We ran r2SCAN on the (010) surface of Cd4HgS4Te (space group #44) (8.5 Å thick layer) and found that its ionization potential is 5.52 eV.
When WSSe (space group Pnnm) is calculated with HSE06+D3, the theoretical band gap is 1.57 eV. Measurements on WSSe (P3m1) find an optical gap of 1.84 eV (film, 1 layer, photoluminescence band centre).
We ran PBEsol on a (10-10)-oriented slab of Ta2NbP3 (t_film ≈ 10 Å, surface ∥ parent {11-20}_hex) and found that its density of states within about 0.2 eV of the Fermi level is 0.494 states/eV per atom.
When PtIn5 (space group I4/mcm) is calculated with r²SCAN+SOC, the density of states within about 0.4 eV of the Fermi level is 0.251 states/eV per atom.
We ran PET-OMat-S (machine-learned potential) on the (010) surface of Au6Ag2Ge (space group #65) (21.1 Å thick layer) and found that its surface energy is 0.81 J/m².
When a Zr dopant on a Sc site (site 3 of 3) in Sc3In2Al3N8 (space group #160) (doped with 11.1% zirconium) is calculated with r²SCAN+D3(BJ), the theoretical widest gap near the Fermi level is 0.909 eV and the theoretical gap between filled and empty levels is 0.000 eV.
We ran HSE06 on cubic perovskite SrFeO3 (space group Pm-3m) and found that its density of states within about 0.4 eV of the Fermi level is 0.078 states/eV per atom, its spin polarisation near the Fermi level is 98.75 %, its shear modulus (Hill average) is 103.9 GPa, its Young's modulus (Hill average) is 258.4 GPa, its elastic constant C11 is 284.6 GPa and its elastic constant C12 is 109.5 GPa.
We ran r²SCAN+D3(BJ) on N substituting for C (next to 3 Nb and 3 Zr) in ZrNb3Al2C2 (space group P3m1) (1 in 8) and found that its density of states within about 0.4 eV of the Fermi level is 0.347 states/eV per atom.